Computed values

orthorhombic NbPtSi (Pnma) was studied in PET-OMat-S (machine-learned potential), where its volume per atom equals 15.4 Å³ per atom. Experiment gives it a volume of 15.00 Å³/atom (diffraction).
Within HSE06, a neutral Au-on-Ag antisite in CaAu10Ag2 (P-1) (26-atom cell) is found to have a D(E) averaged from about 0.4 eV below to about 0.4 eV above E_F of 0.206 states/eV per atom.
The (100) surface of Au3Sn2Bi (P21/m) (14.4 Å film) was studied in PBEsol (remark: doubtful), where its D(E) averaged from about 0.2 eV below to about 0.2 eV above E_F equals 0.402 states/eV per atom.
A neutral missing S atom (site 2 of 4) in hexagonal ZrWMo₂S₈ (P6̄m2) (36 atoms/cell) was studied in OFR2, where its D(E) averaged from about 0.4 eV below to about 0.4 eV above E_F equals 0.167 states/eV per atom.